formula & symmetry & functional & volume [Å³ per atom] & measured \\
\hline
Ca2LaOsO6 & Pc & DFT (r2SCAN) & 13.3 & - \\
ZnIn4P4S & R3m & r2SCAN+rVV10 & 24.4 & - \\
K2IrBr6 & I4/m & r2SCAN+rVV10 & 29.1 & - \\
BaTcSbF & P4/nmm & DFT (r2SCAN) & 23.1 & - \\
Li2AlGe & F-43m & DFT (PBE) & 16.4 & - \\
K3Ag3Sb2 & I-43m & DFT (r2SCAN) & 31.1 & - \\
cubic perovskite CsYbF3 & Pm-3m & r2SCAN+rVV10 & 19.0 & - \\
RhSbAs & P21/c & DFT (r2SCAN) & 19.7 & - \\
BaYb2Lu2O6 & Cmcm & DFT (r2SCAN) & 14.6 & - \\
Y6NiAl2 & Immm & DFT (r2SCAN) & 26.6 & - \\
NiAlCrO4 & P21 & r2SCAN+U & 9.9 & - \\
NaTl2YF6 & Fm-3m & DFT (r2SCAN) & 17.1 & - \\
Ni3O4 & Pbam & r2SCAN+U & 9.4 & - \\
Ca2TeI2 & P-3m1 & r2SCAN+rVV10 & 37.0 & - \\
Bi2O3 & R32 & DFT (PBE) & 18.3 & Bi2O3 (P-421c): volume = 16.91 Å³/atom (diffraction) \\
TbCd3 & Cmcm & DFT (PBE) & 24.0 & volume = 23.16 Å³/atom (diffraction) \\